First-principles data

matlockite-type BaFCl in P4/nmm, 4.5 GPa by HSE06@PBE => theoretical minimum direct band gap 6.735 eV
Cu3TaSe4 in P-43m by GGA-PBE => theoretical minimum direct band gap 2.037 eV
GeS$_2$ in P4$_2$/nmc by HSE06@PBE => theoretical minimum direct band gap 2.298 eV
HfZr$_3$O$_8$ in Pmm2, +3% (001) biaxial strain by GGA-PBE => theoretical minimum direct band gap 3.640 eV
AgCu3O2 in R-3m by GGA-PBEsol => theoretical minimum direct band gap 0.779 eV
MgNb$_2$O$_6$ in P2/c by HSE06@PBE => theoretical minimum direct band gap 2.702 eV [experiment: MgNb2O6 (Pbcn): optical gap 4.2 eV (single crystal, 15 K, optical absorption edge)]
Cu$_2$PbSnSe$_4$ in I-4 by r²SCAN (remark: doubtful: the gap is so narrow that the bands may be crossed or inverted) => theoretical minimum direct band gap 0.502 eV
Al$_2$InGaO$_6$ in P-3m1 by r²SCAN => theoretical minimum direct band gap 3.279 eV
CuAlSSe in R3m, -2.25% (11-20) biaxial strain by HSE06+D4 (remark: doubtful: the step to a band edge, which was taken from another method's bands, may not hold here) => theoretical minimum direct band gap 1.089 eV
Ge$_4$S$_2$SeTe in Pm, ε$_{biax}$ = +2% in the (001) plane, all other strains zero by GW (G₀W₀@PBE) => theoretical minimum direct band gap 1.154 eV
thortveitite-type In$_2$Ge$_2$O$_7$ in C2/m, +5.4% shear, axes [100] and [010] by GGA-PBEsol => theoretical minimum direct band gap 1.960 eV [experiment: unstrained In2Ge2O7 (C2/m): band gap 4.43 eV]
t-HfO$_2$, +3% (001) biaxial strain by optB88-vdW => theoretical minimum direct band gap 4.338 eV [experiment: unstrained HfO2 (monoclinic, P21/c): smallest direct gap 5.61 eV (powder, 300 K, diffuse reflectance)]
Cu$_2$WS$_2$Se$_2$ in Fmm2, 2 GPa by DFT-LDA => theoretical minimum direct band gap 1.229 eV
ZrSi$_7$C$_8$ in P3m1 by GGA-PBEsol => theoretical minimum direct band gap 0.958 eV
InGa$_2$AlSe$_4$ in P3m1, -1% (0001) biaxial strain by HSE06@PBE => theoretical minimum direct band gap 1.809 eV
MnF$_2$ in P4$_2$/mnm, in the unit cell of FeF$_2$ by DFT-LDA => theoretical minimum direct band gap 2.056 eV [experiment: unstrained MnF2 (rutile, P42/mnm): band gap 9.0 eV]
CdZnW$_2$O$_8$ in P2, ε$_{biax}$ = +1.6% in the (100) plane, all other strains zero by GGA-PBE => theoretical minimum direct band gap 2.883 eV
Mo2SSe3, sheet by HSE => theoretical minimum direct band gap 2.006 eV
Y$_2$TaNbO$_8$ in C2, uniaxial strain ∥ [100]: +2.4% by GGA-PBE => theoretical minimum direct band gap 3.900 eV
K$_2$ClBr in R-3m, ε$_{biax}$ = +1% in the (0001) plane, all other strains zero by HSE06@PBE => theoretical minimum direct band gap 5.666 eV
ScHO2 in R-3m by r2SCAN+D3(BJ) => theoretical minimum direct band gap 4.941 eV
Pb2TiSnO6 in Amm2 by HSEsol => theoretical minimum direct band gap 3.410 eV
Ca$_2$Br$_3$Cl in Pm by HSE06@PBE => theoretical minimum direct band gap 5.954 eV
SbCl$_3$, 2D sheet by GLLB-SC => theoretical minimum direct band gap 4.593 eV